How well do first-principles methods describe Na5Ga3F14 (P21/c)?

Volume. Experiment gives 12.42 Å³/atom (293 K, diffraction). Calculations give 12.2 Å³/atom with r2SCAN.